DFT results

We ran rVV10 on trigonal GeBi₃SbS₇ (P3m1) and found that its mean electron mass is 0.22 electron masses. We ran DFT (PBE) on HfTiSi2C4 (P3m1) (+1.5% biaxial strain in the (0001) plane) and found that its strain normal to the (0001) plane is -0.786 %. When an ultrathin sheet of SbInSe₂Te (+2% in-plane biaxial strain) is calculated with HSE06@PBE, the theoretical smallest direct gap is 0.752 eV. When monoclinic TiCu₃O₄ (P2/m) (at a pressure of 1.5 GPa) is calculated with r2SCAN meta-GGA, the lattice constant a is 5.411 Å, the lattice constant b is 2.950 Å, the lattice constant c is 6.001 Å, the density is 5.530 g/cm³ and the mean distance to the nearest neighbour is 1.865 Å. We ran DFT (PBEsol) on orthorhombic Ba₃HfTi₂O₉ (Amm2) (uniaxial strain ∥ [001]: -1.2%) and found that its energy relative to the unstrained cell is 1.372 meV/atom and its uniaxial stress, positive in tension is -2.489 GPa. Experiment gives unstrained FeAs (MnP type, Pnma) an ordered moment of 0.5 μB (for Fe, double helix magnetic order). When MnP-type FeAs (Pnma) (+3.6% shear strain between [001] and [100]) is calculated with DFT (PBE), the largest spin moment on one atom is 1.152 μB, the energy relative to the unstrained cell is 5.760 meV/atom and the shear stress is 3.774 GPa. We ran PET-OMat-S+D3(BJ) (machine-learned potential) on trigonal ordered W₀.₅Mo₀.₅SSe (P3m1) (uniaxial strain ∥ [11-20]: +1%) and found that its volume is 18.8 Å³ per atom. We ran optB86b-vdW on monoclinic bismuth indate (C2/m) and found that its mean electron mass is 0.30 electron masses. We ran SevenNet-l3i5 (machine-learned potential) on CuAsO (Pnma) and found that its shear modulus (Hill average) is 16.15 GPa, its Young's modulus (Hill average) is 44.56 GPa, its Poisson's ratio (Hill average) is 0.379, its longitudinal speed of sound in a polycrystal is 3.799 km/s, its transverse speed of sound in a polycrystal is 1.676 km/s and its elastic Debye temperature is 229.0 K. We ran rev-vdW-DF2 on MnZrO2Br2 (Pmm2) and found that its largest spin moment on one atom is 4.349 μB. When rhombohedral Cd₂AlNbS₆ (R3) is calculated with HSE06@PBE, the theoretical smallest direct gap is 2.126 eV. Experiment gives Ga0.75Al0.25N (alloy, P63mc) a band gap of 3.95 eV (film, 106 nm, 300 K, spectroscopic ellipsometry). We ran HSE06@PBE on trigonal ordered Ga₀.₇₅Al₀.₂₅N (P3m1) and found that its theoretical smallest direct gap is 3.841 eV.